1T-TiTe2 in #164, -1% biaxial strain in the (11-20) plane
functional: HSE06+D3(BJ)
computed energy band gap: 0.00 eV
expt.: unstrained TiTe2 (P-3m1): band gap 0 eV (metallic, no gap)

Bi2Sb4SeTe8 in Cm
functional: HSE06+D3
cell parameter a: 22.23 Å
lattice parameter b: 4.275 Å
c lattice constant: 11.39 Å
theoretical density: 6.837 g cm⁻³
mean distance to the closest neighbouring atom: 2.973 Å
lattice parameter β (conventional cell): 115.9 degrees